First-principles data

formula  symmetry  case  theory  result  experiment
NiAs-type PtBi  P63/mmc  -  DFT (LDA)  average Fermi velocity 8.700 10⁵ m/s  -
monoclinic ordered Mg0.5Zn0.5O  Cm, No. 8  -  DFT-PBE  calculated lowest direct band-gap energy E_dir 1.919 eV  Mg0.5Zn0.5O (alloy, P63mc): band gap 4.5 eV (film)
tetragonal BaSrGe2O6  P4/mmm, No. 123  -  rigid-ion Morse (force field)  B0 194 GPa  -
orthorhombic LiZnF3 (lithium zinc fluoride)  Cmcm, No. 63  -  HSE06@PBE  calculated lowest direct band-gap energy E_dir 6.917 eV  -
rhombohedral Ge4S4SeTe3  R3m, No. 160  -  DFT-PBEsol  volume per atom 23.3 Å³ per atom  -
orthorhombic ordered In0.75Al0.25P  I2_12_12_1, No. 24  -  DFT-PBEsol  volume per atom 24.0 Å³ per atom  -
zincblende gallium(III) arsenide  F-43m, No. 216  at p = 4 GPa  DFT-PBE  lattice parameter along the a axis 5.641 Å; ρ 5.352 g/cm³; nearest-neighbor distance averaged over all atoms 2.443 Å  GaAs (F-43m) at ambient pressure: density 5.32 g/cm³ (semi-insulating); GaAs (zincblende, F-43m) at ambient pressure: a = 5.653 Å (300 K)
orthorhombic ReB4 (rhenium tetraboride)  Immm, No. 71  -  MACE-MPA-0 (machine-learned potential)  volume per atom 8.4 Å³ per atom  -
tetragonal Lu-Co-Al compound Lu2CoAl8  P4/mmm, No. 123  at p = 6 GPa  DFT-PBEsol  lattice parameter along the a axis 4.062 Å; unit cell dimension c 10.74 Å; ρ 5.855 g/cm³; nearest-neighbor distance averaged over all atoms 2.656 Å; minimum first-shell distance around Co 2.398 Å; maximum distance from Co to its first-shell neighbors 2.398 Å  -
InAlSe2Te  Cm  -  r2SCAN+rVV10  density of electronic states g(E) within roughly 0.2 eV on either side of the Fermi level 0.085 states/eV per atom  -
tetragonal BaCaTi2O6 (barium calcium titanium oxide)  P4/mmm, No. 123  -2.4% biaxial (110) strain at constant perpendicular cell length  rigid-ion Morse (force field)  strain energy 19.06 meV atom⁻¹; mean in-plane stress σ∥ (positive = tensile) -11.15 GPa  -
trigonal VNbN2 (vanadium niobium nitride)  P3m1, No. 156  at p = 10 GPa  DFT (r2SCAN)  volume per atom 11.0 Å³ per atom  -
InI (indium monoiodide)  -  two-dimensional structure  HSE06@PBE  calculated lowest direct band-gap energy E_dir 2.811 eV  -
rocksalt tin(II) selenide  Fm-3m, No. 225  -  DFT-PBE  B0 49 GPa  SnSe (alpha-SnSe, GeS type, orthorhombic Pnma): bulk modulus 31.1 GPa (synchrotron powder XRD in DAC)
rhombohedral ordered RuGe0.25Si0.75  R3, No. 146  -  PET-OMat-S (machine-learned potential)  C44 74.14 GPa  -
CsCl-type HfRu  -  -  AM05  density of electronic states g(E) within roughly 0.2 eV on either side of the Fermi level 0.226 states/eV per atom; average Fermi velocity 7.321 10⁵ m/s; G_Hill 107.3 GPa; isotropic Young's modulus in the Voigt–Reuss–Hill (VRH) scheme 276.4 GPa; C11 410.8 GPa; C12 120.3 GPa  -